Computed values

Mg₅ZnO₆ (P4̄m2), pressurized to 6 GPa by r2SCAN meta-GGA => mean lattice thermal conductivity at 300 K 25.11 W/(m K), lattice thermal conductivity across the c axis at 300 K 24.44 W/(m K), lattice thermal conductivity along the c axis at 300 K 26.46 W/(m K), mean lattice thermal conductivity at 300 K with a single isotope of each element 26.29 W/(m K)
zinc-blende InP (F-43m) by r2SCAN meta-GGA => mean lattice thermal conductivity at 300 K 76.69 W/(m K), mean lattice thermal conductivity at 300 K with a single isotope of each element 77.53 W/(m K) [experimental value: thermal conductivity 0.68 W/(cm K) (300 K, n-type)]
wurtzite zinc telluride, -0.75% [112̄0] uniaxial strain by r2SCAN meta-GGA (remark: doubtful: the differences between the cells may be largely numerical noise or rounding) => mean lattice thermal conductivity at 300 K 16.88 W/(m K), lattice thermal conductivity across the c axis at 300 K 17.20 W/(m K), lattice thermal conductivity along the c axis at 300 K 16.25 W/(m K), mean lattice thermal conductivity at 300 K with a single isotope of each element 17.51 W/(m K) [experimental value: unstrained ZnTe (F-43m): thermal conductivity 18 W/(m K) (300 K); unstrained ZnTe (cubic, F-43m): thermal conductivity 0.18 W/(cm K), or 18 W/(m K) (300 K)]
Be₃CdS₄ (P4̄3m) by r2SCAN meta-GGA => mean lattice thermal conductivity at 300 K 17.40 W/(m K), mean lattice thermal conductivity at 300 K with a single isotope of each element 17.92 W/(m K)
NaGeN (P6₃mc) by PET-OMat-S (machine-learned potential) => mean lattice thermal conductivity at 300 K 14.56 W/(m K), lattice thermal conductivity across the c axis at 300 K 20.16 W/(m K), lattice thermal conductivity along the c axis at 300 K 3.371 W/(m K), mean lattice thermal conductivity at 300 K with a single isotope of each element 15.88 W/(m K)
Y2O2Te (I4/mmm), at 5 GPa by PET-MAD-S 1.6 (machine-learned potential) => mean lattice thermal conductivity at 300 K 16.82 W/(m K), lattice thermal conductivity across the c axis at 300 K 20.43 W/(m K), lattice thermal conductivity along the c axis at 300 K 9.575 W/(m K), mean lattice thermal conductivity at 300 K with a single isotope of each element 17.41 W/(m K)
copper gallium diselenide (P3m1) by PET-OMat-S (machine-learned potential) (remark: metallic, and in good metals electrons carry most of the heat; the lattice part leaves out scattering by electrons, so may be too high) => mean lattice thermal conductivity at 300 K 3.710 W/(m K), lattice thermal conductivity across the c axis at 300 K 4.101 W/(m K), lattice thermal conductivity along the c axis at 300 K 2.930 W/(m K), mean lattice thermal conductivity at 300 K with a single isotope of each element 3.739 W/(m K)